## (0 0 1)-oriented tetragonal Sr2NbO4 surface (No. 139)
r2SCAN+rVV10 results
work function: 2.32 eV

## (10-14)-oriented rhombohedral In3Te surface (No. 166)
r2SCAN+rVV10 results
work function: 3.99 eV

## ZrCu6Ga6 (Immm), (031) surface
r²SCAN results
work function: 4.42 eV

## (10-11)-oriented hexagonal Ni2Ge surface (No. 189), spin-restricted
r²SCAN results
work function: 4.64 eV

## Re3Ni (Pm-3m), (221) surface, no spin
GGA-PBEsol results
work function: 4.89 eV

## (1 1 1)-oriented cubic PtZn3 surface (No. 221)
r²SCAN results
work function: 4.78 eV

## (1 1 0)-oriented orthorhombic NaThSb2 surface (No. 57)
r2SCAN+rVV10 results
work function: 3.76 eV

## (1 0 1)-oriented tetragonal Os2TiAl surface (No. 123)
r²SCAN results
work function: 4.50 eV

## (1 0 1)-oriented orthorhombic Cu3Ge surface
r²SCAN results
work function: 4.56 eV
experiment: Cu3Ge (ε1, orthorhombic, Pmmn): work function 4.47 eV (film, epitaxial on c-plane sapphire, average, calibrated against HOPG, KPFM)

## (1 1 2)-oriented tetragonal Sr3La2Te10 surface (No. 139)
r2SCAN+rVV10 results
work function: 4.46 eV

## (1 1 0)-oriented tetragonal PrRe4B4 surface (No. 86)
r²SCAN results
work function: 3.02 eV

## (1 1 1)-oriented cubic ThRu3C surface (No. 221)
r2SCAN+rVV10 results
work function: 4.30 eV

## Y2Sc4SiS5 (C2/m), (131) surface
GGA-PBEsol results
work function: 3.04 eV

## (0 1 0)-oriented orthorhombic Y3Ta3OsIr4PtSb6 surface (No. 25)
r²SCAN results
work function: 3.59 eV

## Ni5PdS4 (C2), (100) surface, no spin
r²SCAN results
work function: 4.72 eV

## (1 0 1)-oriented rutile-type OsO2 surface
r²SCAN results
work function: 5.01 eV

## (3 1 2)-oriented monoclinic Ca3Sc4O8 surface (No. 12)
r²SCAN results
work function: 2.82 eV

## (11-20)-oriented hexagonal MgTa2N3 surface (No. 193)
r²SCAN results
work function: 3.46 eV

## Tm2BiO2 (I4/mmm), (105) surface
r²SCAN results
work function: 3.84 eV

## Hf5Si3B (P63/mcm), (10-12) surface
GGA-PBEsol results
work function: 4.00 eV

## (01-12)-oriented trigonal SmBi8 surface (No. 164)
r2SCAN+rVV10 results
work function: 4.19 eV

## (10-17)-oriented anti-CdCl2-type Y2C surface
r2SCAN+D4 results
work function: 2.86 eV
experiment: Y2C (R-3m): work function 2.9 eV (polycrystal, photoelectron spectroscopy)

## TiNb5 (P-3m1), (11-20) surface
r2SCAN+rVV10 results
work function: 4.63 eV

## HfTeS (P2/m), (20-1) surface
r2SCAN+rVV10 results
work function: 5.01 eV